Simulation summary

crystal  space group  system  method  remark  result  experimental value
Zn4SbAsI2  I-4  -  HSE  -  calculated E_g^dir 2.02 eV; volumetric mass density 4.95 g cm⁻³; energy above the convex hull of competing phases 11 meV atom⁻¹  -
orthorhombic MnCo  Imma, No. 74  -  r²SCAN  -  volumetric mass density 7.63 g cm⁻³; energy above the convex hull of competing phases 90 meV atom⁻¹; cohesive energy per atom 4.08 eV atom⁻¹; electronic density of states at the Fermi level N(E_F) 0.46 per eV per atom  -
orthorhombic Sr2Zn2TiN4  Pbcn, No. 60  -  r²SCAN  -  formation energy from the elements -0.88 eV atom⁻¹  -
Mn2SiO4  Fddd  gap: HSE06, wavelength: 589, thickness: 500  an independent-particle absorption spectrum (r2SCAN, shifted to HSE06's gap)  -  calculated absorption onset offset E_onset − E_g 0.63 eV; n at 589 nm 1.88; optical birefringence at 589 nm 0.029  Mn2SiO4 (Pnma): size of the birefringence = 0.0423 (at 589 nm, immersion); Mn2SiO4 (tephroite, Pnma): refractive index = 1.807 (natural mineral)
rhombohedral Y3RuSb4  R-3m, No. 166  -  r2SCAN+rVV10  -  formation energy from the elements -1.01 eV atom⁻¹  -
monoclinic Y2PtSe4  P2_1/c, No. 14  -  r2SCAN+rVV10  -  calculated E_g 0.79 eV  -
monoclinic Bi2Mg9Te6  C2, No. 5  (0 0 1) slab  r2SCAN+rVV10  -  E_surf 0.34 J m⁻²  -
orthorhombic Al2Ge  Pmma, No. 51  -  r²SCAN  -  volumetric mass density 3.64 g cm⁻³; energy above the convex hull of competing phases 152 meV atom⁻¹; cohesive energy per atom 3.54 eV atom⁻¹; electronic density of states at the Fermi level N(E_F) 0.35 per eV per atom  -
BiInNbTe5  P1  -  r2SCAN+rVV10  the magnetic order is undecided  magnetic moment 0.11 μB per atom  -
Fe11O16  Cm  -  r2SCAN+U  the magnetic order is undecided  maximum local moment m_max 3.96 μB; magnetisation μ_0M 1.00 T; min(E_non-FM) − E_FM -146 meV per magnetic atom  -
hexagonal FeAlRh2O6  P-6m2, No. 187  -  r2SCAN+U  -  bulk modulus B_0 226 GPa  -
orthorhombic Ag3As2  Pbcm, No. 57  -  r2SCAN+rVV10  -  volumetric mass density 8.16 g cm⁻³; energy above the convex hull of competing phases 24 meV atom⁻¹; cohesive energy per atom 3.10 eV atom⁻¹; electronic density of states at the Fermi level N(E_F) 0.18 per eV per atom  -